Formula  Symmetry  Case  Theory  Remark  Result  experiment
SiGe₅P₈  #6  -  GGA-PBEsol  -  ρ 3.412 g/cc; mean nearest-neighbour distance 2.306 Å; lattice parameter a 9.695 Å; cell length b 3.737 Å; unit-cell edge length c 9.830 Å; lattice parameter β (conventional cell) 119.2 deg  -
antiperovskite Ca₃SnO  -  -  AM05  -  cell volume per atom 22 Å3/atom  volume = 22.59 Å³/atom (diffraction)
WAlN2  P3m1  +2.4% biaxial strain in the (0001) plane  AM05  -  near-Fermi-level density of states (DOS, window half-width ≈ 0.2 eV) 0.701 states/eV per atom; average vF 2.376 10⁵ m/s; E_strained − E_unstrained 16.68 meV per atom; average of the two in-plane principal stresses (tension taken as positive) 9.867 GPa  -
GaNi₂Al  #225  -  vdW-DF-cx  -  cell volume per atom 12 Å3/atom  -
Ge3Si13  Cm  -1.6% biaxial strain in the (001) plane  HSE06@PBE  -  calculated band gap 1.0 eV  -
MgCdTe₂  #123  -  GGA-PBEsol  -  cell volume per atom 27 Å3/atom  -
silver indium ditelluride  #166  -  PET-OMat-S (machine-learned potential)  -  cell volume per atom 28 Å3/atom  AgInTe2 (I-42d): volume = 33.02 Å³/atom (diffraction)
KEuHfNbO₆  #216  -  GGA-PBEsol  -  ρ 7.016 g/cc; mean nearest-neighbour distance 2.165 Å; lattice parameter a 8.086 Å; average distance from the Nb site to its 6 nearest neighbors 1.982 Å  -
MgAg₂Au  #225  -  GGA-PBE  -  cell volume per atom 18 Å3/atom  -
HfGeSi₄N₈  #6  +1.2% biaxial strain parallel to (001)  GGA-PBEsol  -  E_strained − E_unstrained 3.564 meV per atom; average of the two in-plane principal stresses (tension taken as positive) 4.016 GPa  -
Cd2SeTe  P3m1  -  BLYP  -  GH 12.59 GPa; Young's modulus (Voigt–Reuss–Hill average) 33.77 GPa; elastic modulus C11 52.92 GPa; elastic modulus C12 29.69 GPa; elastic modulus C13 23.05 GPa; elastic modulus C33 61.43 GPa  -
Au₃InGa₂C₃  #189  -  PET-MAD-S 1.6 (machine-learned potential)  -  heat of formation 0.5 eV atom⁻¹  -
BiSb₃Se₃Te₃  -  2D sheet, -1.2% in-plane biaxial strain  GGA-PBEsol  -  CBM effective mass 0.10 m_0  -
GaAlAsSb  #160  +2% biaxial strain parallel to (0001)  GGA-PBE  -  lowest optical-branch frequency at the BZ center (negative for an imaginary mode) 52.92 cm-1  -
tin(IV) oxide  #154  -  HSE  -  calculated Eg^dir 3.407 eV  SnO2 (P42/mnm): band gap = 3.5 eV (approximate)
TaMoN₂  #164  in the VMoN₂ lattice  GGA-PBE  -  near-Fermi-level density of states (DOS, window half-width ≈ 0.2 eV) 0.338 states/eV per atom; average vF 6.869 10⁵ m/s  -
RuAsP  #31  -  GGA-PBEsol  -  calculated Eg^dir 0.852 eV  -
HgZnSTe  R3m  +0.5% uniaxial strain along [11-20]  Stillinger-Weber (force field)  -  cell volume per atom 26 Å3/atom  -
titanium orthosilicate  #3  -  GGA-PBEsol  -  cell volume per atom 16 Å3/atom  -
BAlP₂  #160  -  GGA-PBE  -  ε(0) 11  -
Ta2W3CN4  Amm2  -  PET-OMat-S (machine-learned potential)  without LO-TO splitting  highest-frequency Γ mode without LO–TO splitting 681 cm-1  -
InGa₂AlO₆  #146  +3% biaxial strain parallel to (0001)  GGA-PBEsol  -  calculated band gap 1.8 eV  -
Mg₂CdZnO₄  #6  +1% biaxial strain parallel to (001)  GGA-PBEsol  -  lowest optical-branch frequency at the BZ center (negative for an imaginary mode) 78.56 cm-1  -
Sr₂RuSnO₆  #12  -  SevenNet-l3i5 (machine-learned potential)  without LO-TO splitting  highest-frequency Γ mode without LO–TO splitting 692 cm-1  -
Pb2SbNbO6  Amm2  -  SevenNet-0 (machine-learned potential)  -  cell volume per atom 17 Å3/atom  -
BC8 germanium  -  -  r²SCAN  -  near-Fermi-level density of states (DOS, window half-width ≈ 0.2 eV) 0.111 states/eV per atom; total energy with respect to the P63/mmc structure 154.7 meV per atom  -
InAlO3  Cm  -1.5% uniaxial strain along [001]  GGA-PBE  -  cell volume per atom 12 Å3/atom  -
rock-salt RbH  Fm-3m  -2% biaxial strain in the (001) plane  GGA-PBEsol  -  ρ 2.884 g/cc; mean nearest-neighbour distance 2.894 Å; shortest Rb–neighbor distance in the first coordination shell 2.894 Å; longest Rb–X distance (X = first-shell neighbor) 2.972 Å; out-of-plane strain ε⊥ for the (001) orientation 0.625 %  unstrained RbH (rock-salt, Fm-3m): density = 2.595 g/cm³
WMo₂ReS₈  #44  +2.4% biaxial strain parallel to (010)  PBE+D3(BJ)  -  longest Mo–X distance (X = first-shell neighbor) 2.416 Å; out-of-plane strain ε⊥ for the (010) orientation -0.986 %  -
marcasite-type RuAs2  Pnnm  -  GW (G₀W₀@PBE)  doubtful: the k-points may have missed a band edge, or a crossing of bands  calculated band gap 0.8 eV  optical gap = 0.8 eV (300 K, direct, approximate)
chromium orthoniobate  #63  -  SCAN  not the ground state  CBM effective mass 0.83 m_0  -
SrMg  #221  at 1 GPa  WC  -  calculated band gap 0.0 eV  -